{"compound": "Co", "space_group": "Fm-3m", "system": "(111) surface, 22.1 Å film", "method": "PBEsol", "net magnetization [Bohr magnetons per atom]": 1.63}
{"compound": "As4SeS", "space_group": "P3m1", "system": "I substituting for Se (site 2 of 2), 1 in 6", "method": "rev-vdW-DF2", "remark": "doubtful", "density of electronic states g(E) within roughly 0.4 eV on either side of the Fermi level [states/eV per atom]": 0.342}
{"compound": "AlB3GaN5", "space_group": "#160", "system": "N-site O (O_N) (site 3 of 5), with 5% oxygen", "method": "PBEsol", "M_tot per cell [μB]": 0.997}
{"compound": "C2Ca-II (010)", "space_group": "#15", "system": "8.2 Å thick film", "method": "PBE", "calculated bandgap energy [eV]": 2.12}
{"compound": "CdMg7S4Se2Te2", "space_group": "#6", "method": "PBEsol", "atomic volume [Å³ per atom]": 26.1}
{"compound": "AsGaIn2P2 (010)", "space_group": "#44", "system": "12.3 Å thick film", "method": "HSE06@PBE", "CBM depth below vacuum [eV]": 3.77}
{"compound": "rutile O2Ti (001)", "system": "4.4 Å thick film", "method": "LDA", "CBM depth below vacuum [eV]": 4.21, "lab value": "O2Ti (rutile, P42/mnm): electron affinity = 4 eV"}
{"compound": "AlGaN4ScY", "space_group": "#6", "method": "r2SCAN", "cell length a [angstrom]": 5.135, "lattice parameter b [angstrom]": 3.402, "lattice parameter c [angstrom]": 6.084}
{"compound": "3R-MoS2", "system": "free-standing 2D crystal, 2L", "method": "HSE06@PBE", "remark": "doubtful: the step to a band edge, which was taken from another method's bands, may not hold here", "CBM depth below vacuum [eV]": 3.77, "lab value": "MoS2 (P63/mmc): electron affinity = 4 eV"}
{"compound": "CSi3 (11-20)", "space_group": "#160", "system": "13.2 Å thick film", "method": "PBEsol", "E_vac − E_F [eV]": 4.67}
{"compound": "CdI4Mg", "space_group": "#12", "method": "PET-OMat-S+D3(BJ) (machine-learned potential)", "lowest q = 0 optical phonon frequency ν_opt (minus sign if imaginary) [cm^-1]": 45.35}
{"compound": "FeNi (11-20)", "space_group": "#166", "system": "7.4 Å thick film", "method": "PBE", "net magnetization [Bohr magnetons per atom]": 1.69}
{"compound": "ReSTe (001)", "space_group": "#216", "system": "15.0 Å thick film", "method": "r2SCAN", "average nearest-neighbor distance [angstrom]": 2.475, "extent of the slab's atomic coordinates along the surface normal [angstrom]": 13.36, "min. internuclear distance [angstrom]": 2.272}
{"compound": "Hf5N6Zr", "space_group": "#12", "system": "neutral Zr on the Hf site (Zr_Hf) (site 1 of 3), supercell size: 36 atoms", "method": "PBEsol", "density of electronic states g(E) within roughly 0.4 eV on either side of the Fermi level [states/eV per atom]": 0.291}
{"compound": "BiBr2Cd2O4Y", "space_group": "#6", "method": "PBEsol", "remark": "doubtful: the cell and its end members may not have kept one structure", "enthalpy of mixing ΔH_mix from the P21/m end members CdBiO2Br and CdYO2Br [meV per atom]": 8.230}
{"compound": "L11 CuNi (11-20)", "space_group": "#166", "system": "6.2 Å thick film", "method": "PBEsol", "average nearest-neighbor distance [angstrom]": 2.394, "extent of the slab's atomic coordinates along the surface normal [angstrom]": 4.920, "min. internuclear distance [angstrom]": 2.339}
{"compound": "Mg2N4SiSn", "space_group": "#82", "system": "neutral Mg on the Si site (Mg_Si), supercell size: 32 atoms", "method": "LDA", "average nearest-neighbor outward relaxation at the defect site [angstrom]": 0.251, "maximum displacement of a host atom from its unrelaxed position [angstrom]": 0.253}
{"compound": "C3NbTa2 (010)", "space_group": "#71", "system": "8.9 Å thick film", "method": "PBEsol", "surface formation energy [J/m2]": 1.79}
{"compound": "As3Bi2Br3In2", "space_group": "#8", "method": "PBE+D3(BJ)", "atomic volume [Å³ per atom]": 28.9}
{"compound": "Hg2Te3Zn", "space_group": "#5", "system": "neutral Hg vacancy (V_Hg), -2% biaxial epitaxial strain on (100) (ordered-phase indexing), 24-atom simulation cell", "method": "PBEsol", "calculated widest band gap in the vicinity of the Fermi level [eV]": 0.308, "calculated energy gap between occupied and unoccupied states [eV]": 0.000}
{"compound": "GeHfN8Si3Sn", "space_group": "#6", "method": "PBEsol", "mean bond length at the Sn site for 4-fold coordination [angstrom]": 2.018, "mean bond length at the Hf site for 4-fold coordination [angstrom]": 2.013}
{"compound": "thenardite (Na2SO4)", "space_group": "Fddd", "system": "(001) surface, 15.6 Å film", "method": "HSE06@PBE", "CBM depth below vacuum [eV]": 1.88}
{"compound": "trigonal Te", "space_group": "P3121", "system": "(0001) surface, 6.0 Å film", "method": "PBE+D3(BJ)", "calculated bandgap energy [eV]": 0.44, "lab value": "bulk Te (P3121): band gap = 0.33 eV (298 K)"}
{"compound": "MgTi", "space_group": "#221", "method": "PW91", "density of electronic states g(E) within roughly 0.2 eV on either side of the Fermi level [states/eV per atom]": 0.840, "avg. Fermi velocity v_F [10⁵ m/s]": 2.036}
{"compound": "3C-Ag (001)", "system": "14.2 Å thick film", "method": "PBE", "density of electronic states g(E) within roughly 0.2 eV on either side of the Fermi level [states/eV per atom]": 0.241}
{"compound": "SSc", "system": "(110)-cut slab, approximately 11 Å thick, with La on the outermost Sc sites", "method": "PBEsol", "density of electronic states g(E) within roughly 0.2 eV on either side of the Fermi level [states/eV per atom]": 0.571}
{"compound": "RbKBrI", "space_group": "P4/mmm", "method": "PBE", "calculated widest band gap in the vicinity of the Fermi level [eV]": 3.997, "calculated energy gap between occupied and unoccupied states [eV]": 3.997}
{"compound": "WS2", "space_group": "P63/mmc", "system": "sheet, 1 layer", "method": "MACE-MPA-0 (machine-learned potential)", "remark": "doubtful: it includes the strain energy of another functional's geometry", "E_f [eV/atom]": -0.83}
{"compound": "GeO6Ti2", "space_group": "#5", "method": "WC", "remark": "doubtful: it includes the strain energy of another functional's geometry", "E_f [eV/atom]": -2.52}
{"compound": "HfZrW2O8", "space_group": "C222", "method": "PBE", "calculated bandgap energy [eV]": 0.00}
{"compound": "zinc-blende InP (110)", "system": "16.9 Å thick film", "method": "HSE06@PBE", "CBM depth below vacuum [eV]": 4.05, "lab value": "electron affinity = 4.4 eV ((110) face, derived from the photoelectric threshold)"}
{"compound": "TaTe4W", "space_group": "#187", "system": "neutral Te vacancy (V_Te) (next to 3 W), supercell size: 24 atoms", "method": "rev-vdW-DF2", "average nearest-neighbor outward relaxation at the defect site [angstrom]": -0.190, "maximum displacement of a host atom from its unrelaxed position [angstrom]": 0.246}